Calculated properties

crystal	space group	expt.	theory	result
Fe₂NiIrPt	#99	-	r2SCAN	volume 13.1 Å^3/atom
Al(OH)₃ (aluminum hydroxide)	#1	Al2O3(H2O)3 (gibbsite, P21/c): formation enthalpy = -613.7 kcal/mol (298 K)	r2SCAN+rVV10	formation energy per atom -1.91 eV/atom
ZnTe (zinc telluride)	#15	ZnTe (F-43m): volume = 28.08 Å³/atom (diffraction)	PBE	volume 26.7 Å^3/atom
Mg₃Ta₆O₁₁	#164	-	PBE	ρ_calc 9.17 g/cc; ΔE vs. competing phases 19 meV atom⁻¹; energy of cohesion 6.81 eV/atom
Ca₄Ta₂O₉	#143	-	r2SCAN	volume 13.2 Å^3/atom
Ta₂RePd	#123	-	PBE	ρ_calc 16.31 g/cc; energy of cohesion 7.18 eV/atom; total density of states (TDOS) at E_F 0.82 per eV per atom
YAgTe₂	#166	-	r2SCAN	net spin moment 0.00 μB per atom
ScV2B6	P6/mmm	-	r2SCAN	calculated band-gap energy 0.00 eV